According to r2SCAN, the La-Pd-In compound La2Pd2In (No. 127) has a density of 8.09 g/cm^3, a decomposition energy (negative if stable) of -27 meV per atom, an atomisation energy per atom of 4.59 eV atom⁻¹ and a Fermi-level density of states of 0.62 per eV per atom.

At the r2SCAN level, the holmium gallium oxide HoGaO3 (No. 62) shows a ΔE_f of -3.0 eV atom⁻¹.

According to phonons alone in r2SCAN, at 300 K, the gallium aluminum carbide GaAl2C (No. 194) has an electronic mean free path ℓ at T = 300 K from r²SCAN, with any spin–orbit coupling correction included of 9.7 nm and a ρ_ph(300 K) of 18.65 uOhm cm.

At the r2SCAN level, the Sc-Zr-Co compound Sc5ZrCo4 (No. 123) shows a shear modulus of 54 GPa and a Young's modulus of 135 GPa.

At the r2SCAN level, the scandium vanadium oxide Sc2V3O8 (No. 5) shows a shear modulus of 57 GPa and a Young's modulus of 150 GPa.

According to Boltzmann equation in r2SCAN, MgSn2O5 (Cmcm) has a wave-like tunneling fraction of the lattice thermal conductivity at 300 K from the Boltzmann transport equation with r2SCAN of 3.15 %, a κ_L anisotropy (max/min) at 300 K from the r²SCAN phonon BTE of 1.17, a r2SCAN BTE phonon thermal conductivity κ_ph in the direction of poorest heat conduction at 300 K of 10.02 W m-1 K-1, a mode-averaged phonon linewidth normalized by frequency at 300 K with the r2SCAN meta-GGA of 2.3 % and an orientationally averaged κ_lat at 300 K from r2SCAN of 11.07 W m-1 K-1.

According to HSE06, without spin-orbit coupling, the zinc chromium oxide Zn3CrO6 (No. 2) has a calculated band gap energy E_g of the photodiode material of 2.37 eV.

At the phonons alone in r2SCAN, at 300 K level, La2InGe2 (P4/mbm) shows an electronic mean free path ℓ at T = 300 K from r²SCAN, with any spin–orbit coupling correction included of 4.0 nm and a ρ_ph(300 K) of 62.51 uOhm cm.

At the r2SCAN level, the Sr-Pd-Al compound SrPdAl4 (No. 51) shows a density of 4.16 g/cm^3, a decomposition energy (negative if stable) of 45 meV per atom, an atomisation energy per atom of 3.86 eV atom⁻¹ and a Fermi-level density of states of 0.28 per eV per atom.

According to r2SCAN+rVV10, the (201) surface of Pr3Mg7In4 (C2/m) has an E_surf of 1.1 J/m^2.

According to r2SCAN0, orthorhombic Ba2SiO4 (Pnma) has an ε_inf of 3.11, a min. optical phonon freq. (Γ point) of 48 cm-1 and a maximum zone-center phonon frequency with LO-TO splitting of 1012 cm-1.

At the r2SCAN+rVV10 level, Zn4TeSe3 (No. 215) shows a cell volume per atom of 24 A^3/atom.

According to Eliashberg theory (on r2SCAN's linear response, with PBEsol's spin-orbit correction), the yttrium hafnium nitride Y4HfN4 (No. 87) has a Sommerfeld coefficient γ (r2SCAN, SOC-corrected where applicable) of 14.17 mJ/(mol K²), an anisotropic Migdal–Eliashberg critical temperature T_c (r²SCAN, SOC-corrected where applicable) of 2.6 K, an electron-phonon coupling constant of 0.50, a r2SCAN superconducting transition temperature from isotropic Eliashberg theory including any spin-orbit correction of 1.9 K, a London magnetic penetration depth of the defect-free crystal (r2SCAN plus any SOC correction) of 71 nm and a r2SCAN superconducting coherence length in the clean limit, including any spin-orbit correction of 187 nm.

According to HSE06, the molybdenum nitride Mo3N2 (No. 12) has a calculated VBM–CBM gap of 0.0 eV.

According to ensemble Monte Carlo (on r2SCAN's valleys corrected by HSE06), the calcium gallium nitride Ca3GaN3 (No. 176) has an electron ⟨v⟩ over the first 50 nm travelled at F = 300 kV/cm of 2.23 10⁷ cm/s and an electron v_d (300 kV/cm) of 1.42 10⁷ cm/s.

At the HSE06 level, chalcopyrite MgSiAs2 (No. 122) shows a calculated VBM–CBM gap of 1.8 eV. Measurements on it find a band gap of 1.83 eV.

According to r2SCAN, Pr3GaSe2 (Immm) (remark: without scattering by electrons; metallic, and in good metals electrons carry most of the heat; the lattice part leaves out scattering by electrons, so may be too high) has an aa component of the lattice thermal conductivity tensor at 300 K (BTE with r2SCAN force constants) of 13.38 W m-1 K-1, a lattice thermal conductivity along the b axis at 300 K (BTE, r2SCAN) of 17.39 W m-1 K-1, a r2SCAN BTE lattice thermal conductivity along c at 300 K of 11.90 W m-1 K-1, a direction-averaged phonon thermal conductivity of the isotopically pure crystal at 300 K from the Boltzmann transport equation with r2SCAN of 14.37 W m-1 K-1 and a phonon thermal conductivity κ_ph in the direction where it is highest, from the Boltzmann equation with r2SCAN at 300 K of 17.39 W m-1 K-1.

At the the Bethe-Salpeter equation for an X-ray absorption spectrum (on r2SCAN's bands) level, Sr2Mg(BO3)2 (C2/m) shows a Bethe–Salpeter O 1s photoabsorption cross section at the lowest-energy peak of 1.51 Mb.

At the HSE06 level, ZrGeO4 (No. 88) shows a calculated VBM–CBM gap of 5.8 eV.

At the HSE06 level, the lithium mercury oxide Li2HgO2 (No. 139) shows a ΔE_f of -1.2 eV atom⁻¹.

According to Boltzmann equation in r2SCAN+U, with Ba's mass set to 87.6, double perovskite MoNiBa2O6 (temperature: 300, mass of: Ba, mass: 87.6) (remark: without scattering by spins) has an average lattice thermal conductivity at 300 K (BTE, r2SCAN+U) with the atomic mass of one element changed of 7.66 W m-1 K-1, a lattice thermal conductivity along the most conductive direction at 300 K from the Boltzmann transport equation (r2SCAN+U, atomic mass of one element changed) of 7.66 W m-1 K-1, a minimum over directions of the lattice thermal conductivity κ_l at 300 K from r2SCAN+U Boltzmann transport with mass substitution on one element of 7.66 W m-1 K-1, a r²SCAN+U Boltzmann-transport phonon thermal conductivity anisotropy factor (maximum/minimum) at 300 K with one element's atomic mass altered of 1.00, an average κ_L without isotope scattering at 300 K (r2SCAN+U BTE, one element's mass changed) of 7.81 W m-1 K-1 and a κ_L along a at 300 K (r2SCAN+U BTE, one element's mass changed) of 7.66 W m-1 K-1.

At the r2SCAN level, Sc2CBi (No. 194) shows a magnetization M of 0.0 μB per atom.

According to strained cells' levels (r2SCAN, without spin-orbit coupling), the indium gallium selenide InGa3Se4 (No. 186) has an electron deformation potential of 5.2 eV.

According to r2SCAN+rVV10, the Tc-Al compound TcAl3 (No. 71) has a bulk modulus K of 155 GPa.